Within r2SCAN meta-GGA, TiPdSi (P-6m2) is found to have an electron-phonon resistivity at 300 K of 26 uOhm cm. Ga<sub>2</sub>Sb (P6<sub>3</sub>/mmc) (ε_[0001] = +1.2%, uniaxial) was studied in optB86b-vdW, where its cell volume per atom equals 22 Å³ per atom. Hf<sub>2</sub>N<sub>2</sub>Se (P6<sub>3</sub>/mmc) was studied in PET-OMAD-S (machine-learned potential) (remark: without LO-TO splitting), where its highest optical phonon frequency at Γ equals 615 1/cm. Within CAM-B3LYP, Mg<sub>2</sub>STe (P3m1) (biaxially strained by +1.5% in the (0001) plane) is found to have a cell volume per atom of 28 Å³ per atom. Fe<sub>2</sub>CuAl<sub>3</sub> (P4/mmm) (ε_[110] = +1.5%, uniaxial) was studied in PET-OMat-S (machine-learned potential), where its strain-induced change in total energy equals 1.959 meV atom⁻¹ and its σ (uniaxial, tension positive) equals 3.455 GPa. In<sub>2</sub>Ga<sub>2</sub>Se<sub>3</sub>S (Pm) was studied in r2SCAN meta-GGA (remark: doubtful), where its static dielectric constant κ equals 14. Within OFR2, IrNi<sub>2</sub>InB (P4/mmm) is found to have a cell volume per atom of 13 Å³ per atom. Within MACE-MPA-0 (machine-learned potential), HgIn4P4Se (R3m) (remark: without LO-TO splitting) is found to have a highest optical phonon frequency at Γ of 326 1/cm. ScRuRh2B (P4/mmm) was studied in OFR2, where its enthalpy of formation equals -0.6 eV/atom. Within r²SCAN+rVV10, D019 WCo3 (P63/mmc) is found to have a N(E) within ~0.2 eV of E<sub>F</sub> of 0.605 states/eV per atom, a spin polarization near the Fermi level of 18.89 % and a largest atomic spin magnetic moment of 0.698 μ_B. Within DFT (PBEsol), BaMn<sub>2</sub>Sb<sub>2</sub> (I4/mmm) (ε_[100] = +3%, uniaxial) (remark: not the ground state) is found to have a cell volume per atom of 25 Å³ per atom. Rb<sub>3</sub>AgTe (P6<sub>3</sub>/m) was studied in DFT (PBEsol) (remark: doubtful), where its N(E) within ~0.2 eV of E<sub>F</sub> equals 0.431 states/eV per atom. Within r2SCAN meta-GGA, Fe3AlGe2 (Cmmm) is found to have a calculated band gap E<sub>g</sub> of 0.0 eV. Within r2SCAN meta-GGA, Al<sub>4</sub>SbBi<sub>3</sub> (P-43m) is found to have an effective mass of electrons of 0.03 m₀. Within DFT (PBEsol), alpha-SnS (Pnma) (-1.5% biaxial strain in the (001) plane) is found to have a strain-induced change in total energy of 1.940 meV atom⁻¹ and a mean in-plane stress σ<sub>∥</sub> (positive = tensile) of -0.879 GPa. Na<sub>3</sub>BiSe<sub>4</sub> (Cmmm) was studied in HISS, where its calculated band gap E<sub>g</sub> equals 0.0 eV. Within vdW-DF2, Rb2RuClBr5 (I4mm) is found to have a calculated band gap E<sub>g</sub> of 0.0 eV. alpha-PbO2-type GeO<sub>2</sub> was studied in r2SCAN meta-GGA, where its theoretical density equals 6.346 g/cc, its average distance from each atom to its closest neighbor equals 1.866 Å, its unit cell dimension a equals 4.310 Å, its unit cell dimension b equals 5.326 Å, its lattice parameter c equals 4.771 Å and its ⟨d⟩ from the Ge site to its 7 NNs equals 2.040 Å. In the lab, GeO2 (amorphous) shows a density of 3.629 g/cm³. BaSrZr<sub>2</sub>O<sub>6</sub> (Imm2) was studied in HLE16 (remark: doubtful), where its hole effective mass (harmonic mean over directions) equals 2.770 m₀. 1T-Gd<sub>2</sub>CCl<sub>2</sub> was studied in LDA+U, where its calculated band gap E<sub>g</sub> equals 0.4 eV. In experiments on it, the band gap is 0.39 eV (layered trigonal MXene-type, powder, UV-vis-NIR diffuse reflectance). Within HSE12, BiSbSeTe2 (P2/m) (+1.5% uniaxial strain along [010]) is found to have a calculated minimum vertical band gap of 0.583 eV. CaPbWO<sub>6</sub> (P312) was studied in AM05, where its calculated band gap E<sub>g</sub> equals 1.6 eV. Within PET-MAD-S 1.6 (machine-learned potential), Pb<sub>4</sub>MgS<sub>3</sub>Se<sub>2</sub> (I4mm) is found to have a cell volume per atom of 26 Å³ per atom. Within DFT (PBEsol), CdSe (C2/m) is found to have a cell volume per atom of 22 Å³ per atom. Experimentally, CdSe (P63mc) has a volume of 28.05 Å³/atom (diffraction). Hf3Ge3N8 (R-3m) (+3% biaxial strain in the (11-20) plane) was studied in SevenNet-0 (machine-learned potential), where its strain-induced change in total energy equals 23.59 meV atom⁻¹ and its mean in-plane stress σ<sub>∥</sub> (positive = tensile) equals 10.45 GPa. In<sub>4</sub>NP<sub>3</sub> (Amm2) was studied in PET-MAD-S 1.6 (machine-learned potential), where its cell volume per atom equals 23 Å³ per atom. Ge2SnS2Se4 (P3m1) was studied in HSE06+D3(BJ), where its effective mass of electrons equals 0.34 m₀. Within DFT (PBEsol), TaNb2W2Mo (Cmmm) is found to have a N(E) within ~0.2 eV of E<sub>F</sub> of 0.671 states/eV per atom, an isotropic shear modulus μ (Hill approximation) of 86.80 GPa, a VRH Young's modulus of 233.2 GPa, a direction-averaged Drude plasma frequency of 7.673 eV, a ⟨ρλ⟩ (orientational average) of 6.991 10⁻¹⁶ Ω m² and a Poisson's ratio (Voigt–Reuss–Hill average) of 0.343. MgZnGe<sub>2</sub>As<sub>4</sub> (I-4) was studied in DFT-LDA, where its enthalpy of formation equals -0.1 eV/atom. Ir2Cu2Pd (R-3m) was studied in HSE06 hybrid DFT, where its enthalpy of formation equals 0.0 eV/atom. Within MACE-MPA-0+D3(BJ) (machine-learned potential), SrHfO<sub>3</sub> (Cmcm) (biaxially strained by +3% in the (001) plane) is found to have a strain-induced change in total energy of 20.59 meV atom⁻¹ and a mean in-plane stress σ<sub>∥</sub> (positive = tensile) of 7.760 GPa. Ba<sub>2</sub>MgS<sub>2</sub>Cl<sub>2</sub> (I4/mmm) was studied in r²SCAN+rVV10+SOC, where its enthalpy of formation equals -2.5 eV/atom.